Q: What does r²SCAN give for Ga2Al2AsSb3 (#156) ((11-20)-plane biaxial strain: -1%)?
A: The a is 4.236 Å, the unit-cell parameter c is 13.93 Å, the ρ is 4.820 g/cm3, the average nearest-neighbor distance ⟨d_NN⟩ is 2.571 Å, the shortest Al nearest-neighbour distance is 2.620 Å and the maximum first-shell Al–neighbour separation r_max is 2.657 Å.

Q: What does r²SCAN give for BaAl2Se2Te2 (#66) (-1% uniaxial strain parallel to [100])?
A: The a is 6.455 Å, the lattice parameter b is 11.94 Å, the unit-cell parameter c is 11.95 Å, the ρ is 4.361 g/cm3, the average nearest-neighbor distance ⟨d_NN⟩ is 2.622 Å and the shortest Ba nearest-neighbour distance is 3.529 Å.

In the lab, As2Se3 (P21/c) shows a = 4.3, b = 9.94, c = 12.906 Å (X-ray diffraction, on the paper's own axes) and a density of 4.85 g/cm³ (monoclinic, single crystal, 293 K).
Task: estimate the r2SCAN+D3(BJ) result for monoclinic arsenic selenide (#14).
Answer: a 4.340 Å, lattice parameter b 9.997 Å, unit-cell parameter c 12.79 Å, ρ 4.907 g/cm3, average nearest-neighbor distance ⟨d_NN⟩ 2.406 Å and lattice angle β of the conventional cell 109.3 deg

Q: What does r²SCAN give for In4PSb3 (#160) ((0001)-plane biaxial strain: -4.5%)?
A: The a is 4.320 Å, the unit-cell parameter c is 45.62 Å, the ρ is 5.781 g/cm3, the average nearest-neighbor distance ⟨d_NN⟩ is 2.679 Å, the shortest Sb nearest-neighbour distance is 2.743 Å and the maximum first-shell Sb–neighbour separation r_max is 2.831 Å.

Task: estimate the r²SCAN result for TiVMo2O6 (#146) (remark: doubtful).
Answer: a 5.022 Å, unit-cell parameter c 14.74 Å, ρ 5.983 g/cm3 and average nearest-neighbor distance ⟨d_NN⟩ 2.018 Å

Q: What does r²SCAN give for Ba2Pd2Ag (#12)?
A: The a is 7.591 Å, the lattice parameter b is 9.455 Å, the unit-cell parameter c is 4.880 Å, the ρ is 7.368 g/cm3, the average nearest-neighbor distance ⟨d_NN⟩ is 2.996 Å and the average distance between Ba and its 15 nearest neighbours is 3.592 Å.

Q: What does r²SCAN give for MgWS4 (#13) ((100)-plane biaxial strain: -1.5%)?
A: The a is 5.806 Å, the lattice parameter b is 7.063 Å, the unit-cell parameter c is 5.919 Å, the ρ is 4.603 g/cm3, the average nearest-neighbor distance ⟨d_NN⟩ is 2.317 Å and the shortest W nearest-neighbour distance is 2.226 Å.

Q: What does HSE give for La3YO6 (P3m1)?
A: The a is 3.857 Å, the unit-cell parameter c is 12.12 Å, the ρ is 6.395 g/cm3 and the average nearest-neighbor distance ⟨d_NN⟩ is 2.370 Å.

Q: What does r²SCAN give for Li2AlIrO4 (P2/m) (+2% biaxial strain in the (100) plane)?
A: The a is 4.990 Å, the lattice parameter b is 2.991 Å, the unit-cell parameter c is 5.269 Å, the ρ is 6.708 g/cm3, the average nearest-neighbor distance ⟨d_NN⟩ is 2.005 Å and the shortest O nearest-neighbour distance is 1.892 Å.

When TaB (Cmcm) is measured, a = 3.275, b = 8.66, c = 3.153 Å (on the paper's own axes). When unstrained TaB (orthorhombic, Cmcm) is measured, the density is 14.29 g/cm³ (theoretical density).
Task: estimate the r²SCAN result for TaB (Cmcm) (+1.6% biaxial strain in the (001) plane).
Answer: a 3.329 Å, lattice parameter b 8.825 Å, unit-cell parameter c 3.126 Å, ρ 13.87 g/cm3, average nearest-neighbor distance ⟨d_NN⟩ 2.140 Å and shortest Ta nearest-neighbour distance 2.408 Å

Q: What does r²SCAN give for NiAgCu2 (#119)?
A: The a is 3.706 Å, the unit-cell parameter c is 7.338 Å, the ρ is 9.678 g/cm3 and the average nearest-neighbor distance ⟨d_NN⟩ is 2.607 Å.

Experimentally, InGaZnO4 (amorphous) has a density of 5.9 g/cm³ (film, X-ray reflectivity).
Q: What does r²SCAN give for IGZO (#160) ((0001)-plane biaxial strain: -2%)?
A: The a is 3.253 Å, the unit-cell parameter c is 26.29 Å, the ρ is 6.492 g/cm3, the average nearest-neighbor distance ⟨d_NN⟩ is 1.976 Å, the shortest O nearest-neighbour distance is 1.878 Å and the maximum first-shell O–neighbour separation r_max is 2.178 Å.